When GeSn2Te3 (C2/m) is calculated with r2SCAN, the highest zone-center phonon frequency of the computed cell is 144.7 1/cm.
When AgCuO₂ (Pmmm) is calculated with r2SCAN, the mean density of states in a window of roughly ±0.2 eV centred on E_F is 0.469 states/eV per atom, the ⟨v_F⟩ is 2.924 10⁵ m/s, the orientationally averaged unscreened plasma frequency is 3.060 eV and the orientationally averaged ρλ figure of merit is 16.62 10⁻¹⁶ Ω m².
We ran r2SCAN on Ti2ZrVGe2 (P-4m2) (-1% biaxial strain in the (001) plane) and found that its volume is 17 A^3/atom.
When B₃PSb₂ (P3m1) is calculated with PBEsol (remark: without LO-TO splitting), the ω_max(Γ) is 750 1/cm.
We ran r²SCAN+SOC on ScCu₂Al₃ (P6/mmm) and found that its mean density of states in a window of roughly ±0.2 eV centred on E_F is 0.263 states/eV per atom.
When GaAlAsSb (Pmm2) is calculated with WC (remark: doubtful: the gap is so narrow that the bands may be crossed or inverted), the calculated lowest direct bandgap is 0.251 eV.
When B3 calcium oxide is calculated with RPA@r²SCAN, the enthalpy of formation is -3.0 eV per atom. Experiment gives CaO (Fm-3m) a formation enthalpy of -635.09 kJ/mol.
We ran PBEsol on InGa4AlSb6 (P3m1) and found that its VRH shear modulus G is 27.11 GPa, its modulus of elasticity (Hill average) is 68.78 GPa, its stiffness matrix element C11 is 89.32 GPa, its stiffness matrix element C12 is 31.87 GPa, its stiffness matrix element C13 is 26.84 GPa and its stiffness matrix element C33 is 96.25 GPa.
We ran DD-r²SCANH on Bi2O3 (P-421c) and found that its calculated E_g is 3.2 eV. Experiment gives it an optical gap of 2.27 eV (from a Tauc plot for an indirect gap, at an unstated temperature, by diffuse reflectance, on a powder).
When ordered Sc₀.₅In₀.₅N (I4₁/amd) is calculated with PET-OMAD-S (machine-learned potential), the bulk modulus is 179 GPa.
When Ca₃SSe₂ (P-3m1) (cell parameters taken from Sr₃SSe₂) is calculated with r²SCANh, the calculated lowest direct bandgap is 3.815 eV.
When FeMn₂CoAl₂ (I4/mmm) is calculated with PBEsol, the bulk modulus is 182 GPa.
We ran LDA on Sb3GaN2As2 (Cmm2) and found that its mean density of states in a window of roughly ±0.2 eV centred on E_F is 0.272 states/eV per atom.
When Nb₅Ni (P4/mmm) is calculated with r2SCAN, the theoretical density is 8.635 g/cm³, the mean nearest-neighbour distance is 2.775 Å, the a is 3.281 Å, the unit-cell parameter c is 9.344 Å and the average of the 14 shortest interatomic distances from the Ni site is 2.924 Å.
When NbZn₂ (I4/mmm) is calculated with HSE03, the mean density of states in a window of roughly ±0.2 eV centred on E_F is 0.277 states/eV per atom, the ⟨v_F⟩ is 7.356 10⁵ m/s, the VRH shear modulus G is 66.22 GPa, the modulus of elasticity (Hill average) is 168.7 GPa, the Poisson's ratio (Hill) is 0.274 and the isotropic aggregate V_P is 5.150 km s⁻¹.
When ZrNi₆P₄ (P-6m2) is calculated with SevenNet-l3i5 (machine-learned potential), the enthalpy of formation is -0.7 eV per atom.